Calculated properties

crystal; space group; system; experiment; method; result
Cd2ZnS2Te; P3m1; -1.5% uniaxial strain along [1-100]; -; DFT-HSE06; calculated minimum vertical band gap 0.428 eV
Al2Ga5InAs8; No. 5; at 4.5 GPa; -; GLLB-SC; calculated minimum vertical band gap 1.618 eV
Ca2Sr2SiGe; P-4m2; -; -; M06; calculated minimum vertical band gap 1.715 eV
C6H7N3O3; No. 14; +1.6% biaxial strain in the (001) plane; -; HSE06+D3(BJ); "calculated minimum vertical band gap 4.203 eV; directionally averaged hole effective mass (harmonic mean) 5.382 m_e"
AuAg2K3As2; No. 12; +1.2% biaxial strain in the (001) plane; -; HSEsol; calculated minimum vertical band gap 1.555 eV
AlAsS4; No. 82; -; -; DFT (LDA); calculated minimum vertical band gap 1.618 eV
HgGaCl4; P-1; -; -; r²SCAN+D3(BJ); calculated minimum vertical band gap 3.229 eV
SnTlSbBr6; No. 149; -; -; WC; calculated minimum vertical band gap 2.016 eV
beta-Cu2BaS2; -; -; Cu2BaS2 (α, Pnma): band gap = 2.3 eV; PBE0; calculated minimum vertical band gap 1.539 eV
kesterite CZTSe; -; -2% uniaxial strain along [100]; unstrained Cu2ZnSnSe4 (I-4): band gap = 1.0 eV (direct); DFT-HSE06; calculated minimum vertical band gap 0.771 eV
C6F8O4; P-1; at 3 GPa; -; BEEF-vdW; calculated minimum vertical band gap 3.168 eV
ordered BaSe0.5Te0.5; No. 129; -; -; DFT-HSE06; calculated minimum vertical band gap 2.358 eV
Ca2I3Br; P-3m1; -; -; DFT-PBEsol; calculated minimum vertical band gap 2.578 eV
ZrPbAl2O6; No. 146; -; -; DFT-HSE06; "calculated minimum vertical band gap 4.727 eV; median optical transition energy 9.171 eV"
Sn3HfS6Se2; No. 156; +3% biaxial strain in the (10-10) plane; -; DFT (LDA); calculated minimum vertical band gap 0.839 eV
ordered Sn0.75Si0.25O2; No. 21; -; -; DFT-HSE06; "calculated minimum vertical band gap 3.633 eV; directionally averaged hole effective mass (harmonic mean) 2.946 m_e; Voigt–Reuss–Hill shear modulus 69.95 GPa; VRH Young's modulus 186.5 GPa; isotropic Poisson ratio (VRH) 0.333; longitudinal sound speed in the polycrystalline material 6.928 km s⁻¹"
C18H10S4; No. 2; -; -; HISS; "calculated minimum vertical band gap 1.656 eV; directionally averaged hole effective mass (harmonic mean) 1.574 m_e"
Föppl-structure lithium peroxide; -; -; optical gap = 3.0 eV (powder, 295 K, UV/Vis diffuse reflectance); DFT-r2SCAN; calculated minimum vertical band gap 2.770 eV
ordered Ta1.5Nb0.5O5; No. 8; -; -; GW (G₀W₀@r²SCAN); calculated minimum vertical band gap 3.264 eV
C10H6Al2F4N4; No. 12; -; -; HSE06+D3; calculated minimum vertical band gap 4.913 eV
mercurous fluoride (HgF); No. 139; at 1 GPa; -; GW (G₀W₀@r²SCAN); calculated minimum vertical band gap 4.146 eV
Zn4SeTe2S; Cm; +0.8% uniaxial strain along [001]; -; DSH; calculated minimum vertical band gap 2.092 eV
CdAu2SiSe3Te; No. 8; at 0.5 GPa; -; r²SCAN0; calculated minimum vertical band gap 1.488 eV
LaFCl2; No. 194; -1.6% biaxial strain in the (0001) plane; -; HSE12s; calculated minimum vertical band gap 6.160 eV
TaRbP2O8; No. 12; +1.5% uniaxial strain along [001]; -; DFT-PBEsol; calculated minimum vertical band gap 3.534 eV
ordered Hg0.5Mg0.5Te; No. 156; -; -; LC-ωPBE; "calculated minimum vertical band gap 5.174 eV; median optical transition energy 9.287 eV"
Cd3Zn2S3Te2; No. 160; -; -; SCAN0; calculated minimum vertical band gap 1.538 eV
ordered In0.875Al0.125Sb; No. 38; -; -; r²SCAN0; calculated minimum vertical band gap 1.508 eV
ordered Cd0.75Hg0.25Se; No. 6; -3.6% biaxial strain in the (100) plane; -; PBE0; calculated minimum vertical band gap 1.667 eV
MgCd6Te7; R3m; -; -; DFT-PBEsol; calculated minimum vertical band gap 0.784 eV
Sc2VPO8; I-4m2; at 6 GPa; ScV0.5P0.5O4 (alloy, I41/amd) at ambient pressure: band gap = 3.46 eV (295 K, diffuse reflectance); DFT-HSE06; calculated minimum vertical band gap 4.584 eV
Ba2KRbSb2; No. 187; on the lattice of CsKBa2Sb2; -; DFT-HSE06; calculated minimum vertical band gap 0.965 eV